DFT results

BaPbF4 (P4/nmm) by LDA (VWN) → theoretical smallest direct gap 4.030 eV
LiAg3O2 (Ibam), +2% biaxial strain in the (001) plane by SevenNet-l3i5+D3(BJ) (machine-learned potential) → volume 14.4 Å³ per atom [experiment: unstrained LiAg3O2 (Ibam): volume = 14.10 Å³/atom (diffraction)]